In3GaN3As (P3m1), (11-20)-plane biaxial strain: +1% by SevenNet-0 (machine-learned potential) (remark: doubtful: it relaxed to a cell whose proportions differ from the given one's by over 8%; without LO-TO splitting) → top zone-centre optical mode 482 1/cm
TiRu3Al6 (Amm2) by PET-MAD-S 1.6 (machine-learned potential) (remark: without LO-TO splitting) → top zone-centre optical mode 424 1/cm
Cd2STe (P3m1) by MACE-MPA-0 (machine-learned potential) (remark: without LO-TO splitting) → top zone-centre optical mode 227 1/cm
wurtzite SiGe, (11-20)-plane biaxial strain: -1.2% by PBEsol (remark: without LO-TO splitting) → top zone-centre optical mode 416 1/cm; vs experiment: Si0.5Ge0.5 (diamond-type random alloy, Fd-3m): highest zone-centre phonon = 490 cm⁻¹ (film, 300 K, Raman scattering)
Hf3Zr2Se10 (P-3m1) by PBE+D3(BJ) (remark: without LO-TO splitting) → top zone-centre optical mode 263 1/cm
Sn2ZrHfO6 (R3m) by PBEsol (remark: without LO-TO splitting) → top zone-centre optical mode 784 1/cm
MoNiGe4 (R-3m) by PET-OMat-S (machine-learned potential) (remark: without LO-TO splitting) → top zone-centre optical mode 229 1/cm
CaCdSbI (Pmm2), 1 GPa by r²SCAN (remark: without LO-TO splitting) → top zone-centre optical mode 218 1/cm
GeSi2 (P-3m1), [1-100] axis strained uniaxially by -2.4% by PBEsol (remark: without LO-TO splitting) → top zone-centre optical mode 496 1/cm
SnSe, sheet, on the lattice of GeSe by PET-OMat-S (machine-learned potential) (remark: without LO-TO splitting) → top zone-centre optical mode 180 1/cm
wurtzite InN (P63mc), +1.5% uniaxial strain along [1-100], other dimensions held by r²SCAN (remark: without LO-TO splitting) → top zone-centre optical mode 560 1/cm; vs experiment: InN (F-43m): highest zone-centre phonon = 457 cm⁻¹ (film, Raman scattering)
rutile GeO2 (P4_2/mnm), shear strain of +6.75% between the [100] and [001] directions by rigid-ion Morse (force field) (remark: without LO-TO splitting) → top zone-centre optical mode 983 1/cm; vs experiment: unstrained GeO2 (rutile-type, P42/mnm): highest zone-centre phonon = 873 cm⁻¹ (300 K, micro-Raman spectroscopy)
RuB2 (Pmmn), -2.4% uniaxial strain along [100] by PBE (remark: without LO-TO splitting) → top zone-centre optical mode 834 1/cm
Mg4SnSiO8 (P3m1) by MACE-MPA-0 (machine-learned potential) (remark: without LO-TO splitting) → top zone-centre optical mode 853 1/cm
rock salt HfN by r²SCAN (remark: without LO-TO splitting) → top zone-centre optical mode 500 1/cm
β′-NbRu, [110] axis strained uniaxially by +1% by SevenNet-0 (machine-learned potential) (remark: without LO-TO splitting) → top zone-centre optical mode 50 1/cm